First-principles data

compound & space group & system & method & remark & result & experimental value \\
\hline
YScV₂Si₄S₄ & I4mm & under biaxial strain of +0.8% in the (001) plane & RPBE & - & density of states within about 0.4 eV of the Fermi energy 0.459 states/eV per atom & - \\
ordered WSe₁.₅Te₀.₅ & Imm2 & biaxially strained by -1.5% in the (010) plane, cell otherwise fixed & optB88-vdW & - & calculated smallest valence-to-conduction band gap at the same k-point 0.907 eV & - \\
In2GaP3 & Imm2 & - & HSEsol & - & calculated smallest valence-to-conduction band gap at the same k-point 1.610 eV & - \\
ordered In₀.₅Ga₀.₅Sb & P3m1 & - & PBE+D4 & doubtful & Voigt–Reuss–Hill shear modulus 23.19 GPa; E_VRH 59.53 GPa; c11 78.16 GPa; c12 31.94 GPa; c13 23.59 GPa; c33 98.92 GPa & - \\
PtPdF₈ & C2 & +0.5% strain applied along the [100] axis & HSE06@PBE & doubtful: the step to a band edge, which was taken from another method's bands, may not hold here & calculated band-gap energy 2.2 eV & - \\
Cd₅HgS₆ & P3m1 & - & HSE06@PBE & - & calculated band-gap energy 1.6 eV & - \\
Ga₇Te₁₀ & R32 & under 2 GPa & r2SCAN & - & volume strain εV -7.301 % & - \\
Cu2PbGeS4 & I-4 & -2.4% biaxial strain in the (001) plane & HSE06 & - & calculated band-gap energy 1.4 eV & unstrained Cu2PbGeS4 (phase not stated): band gap 1.55 eV (trigonal) \\
FeSi-type PtAl & - & under 2 GPa & MEAM (force field) & - & volume per atom 14 A^3/atom & - \\
NdOCl & Cmme & +2% uniaxial strain along [100], other dimensions held & PBE & - & magnetic moment per atom 0.0 μB per atom & - \\
rutile tin(IV) oxide & - & +3% strain applied along the [001] axis & r2SCAN & - & calculated smallest valence-to-conduction band gap at the same k-point 1.518 eV & unstrained SnO2 (rutile, P42/mnm): band gap 3.8 eV (powder, UV-vis-NIR diffuse reflectance) \\
Pt4Zn3Ga3 & P2/m & +1.6% biaxial strain in the (001) plane & PBE & - & density of states within about 0.2 eV of the Fermi energy 0.371 states/eV per atom; strain energy 4.746 meV/atom; average in-plane stress (tensile positive) 2.788 GPa & - \\
ordered CdS₀.₅Te₀.₅ & Cm & - & PW91 & - & calculated smallest valence-to-conduction band gap at the same k-point 0.412 eV & - \\
PtNi₃Si₄ & Pm & under 5 GPa & PBE & - & longest Pt–neighbour distance in the first coordination sphere 2.758 Å; volume strain εV -2.763 % & - \\
14H-carborundum & P3m1 & biaxially strained by -3.6% in the (0001) plane, cell otherwise fixed & PET-MAD-S 1.6 (machine-learned potential) & - & strain energy 51.31 meV/atom; average in-plane stress (tensile positive) -23.93 GPa & - \\
CuGaSSe & Cc & under biaxial strain of +2.4% in the (100) plane & RPBE & - & volume per atom 23 A^3/atom & - \\
Fe₃SnSi & R3m & biaxially strained by +2% in the (0001) plane, cell otherwise fixed & PBE & doubtful & strain energy 10.74 meV/atom & - \\
Sb₂V₂P₃Cl₃ & Pmm2 & under 2 GPa & r2SCAN & - & density of states within about 0.2 eV of the Fermi energy 0.463 states/eV per atom; spin polarization ratio near the Fermi energy 57.35 %; largest atomic spin magnetic moment 1.964 Bohr magnetons & - \\
CuGe₂Zn₃O₆ & P4mm & - & rSCAN & doubtful & density of states within about 0.4 eV of the Fermi energy 0.140 states/eV per atom & - \\
Ge₂SiN₄ & P2₁/m & [100] axis strained by +2%, remaining dimensions unchanged & HSE06@PBE & - & calculated smallest valence-to-conduction band gap at the same k-point 4.039 eV & - \\
In4Se3S & P3m1 & -1% uniaxial strain along [1-100] & MACE-MPA-0+D3(BJ) (machine-learned potential) & - & volume per atom 29 A^3/atom & - \\
BAl5N5P & P3m1 & - & LDA & - & calculated smallest valence-to-conduction band gap at the same k-point 1.583 eV & - \\
TaRu₃N₄ & P3̄m1 & - & PBE & - & density ρ 10.29 g/cc; mean nearest-neighbour (NN) spacing 2.090 Å; lattice constant a 2.985 Å; unit-cell parameter c 11.30 Å; average distance from the Ru site to its 6 nearest neighbors 2.288 Å & - \\
Fe₃Co₂Ni₂ & Cm & - & MACE-MPA-0 (machine-learned potential) & without LO-TO splitting & top zone-centre optical mode 269 cm^-1 & - \\
NaCuB₂Te₄ & I422 & - & vdW-DF & - & calculated band-gap energy 0.0 eV & - \\
anatase (titanium(IV) oxide) & - & +2% strain applied along the [001] axis & LDA & - & volume per atom 11 A^3/atom & unstrained TiO2 (I41/amd): volume 11.37 Å³/atom (298 K, diffraction) \\
Cu3NbSe2S2 & Cmm2 & +1% biaxial strain in the (001) plane, other dimensions held & r2SCAN & - & calculated band-gap energy 1.6 eV & - \\
ordered In₀.₂₅Ga₀.₂₅Al₀.₅N & P4̄2m & under biaxial strain of +4.5% in the (100) plane & MACE-MPA-0 (machine-learned potential) & - & strain energy 31.13 meV/atom; average in-plane stress (tensile positive) 8.395 GPa & - \\
VFeNiGe & F4̄3m & - & optB86b-vdW & - & magnetic moment per atom 0.3 μB per atom & - \\
cubic strontium titanium trioxide & - & - & PBE & - & volume per atom 12 A^3/atom & volume 11.91 Å³/atom (diffraction) \\
ordered Ba₀.₅Sr₀.₅TiO₃ & Fm3̄m & -1% strain applied along the [110] axis & r2SCAN & doubtful & harmonic mean of the directional hole effective masses 1.168 m_0 & - \\
Ni₃WO₆ & R3 & - & PBE & - & largest atomic spin magnetic moment 1.524 Bohr magnetons & - \\